## Cs2Tl3Cl5 [C2/m], (010) surface, 6.8 Å film
DFT-r2SCAN results
CBM depth below vacuum: 1.60 eV

## Sb2Se2Te [R3m, no. 160], Cl_Se (6-fold site), 1 of 14 replaced
r²SCAN+D3(BJ)-ATM results
ΔE_sub: -0.20 eV

## GeCu2O4 [Fddd]
DFT-HSE06 results
remark: not the ground state
max. atomic spin moment m_s: 0.761 Bohr magnetons
measured: GeCu2O4 (I41/amd): ordered moment 0.89 μB (for Cu, roughly, at 2 K, by neutron diffraction, on a powder)

## TaW2Mo [Pmmm, no. 47], Va_W⁰ (next to 4 Mo and 4 W), cell size N_atoms = 32
optB88-vdW results
DOS within ~0.4 eV of E_F: 0.605 states/eV per atom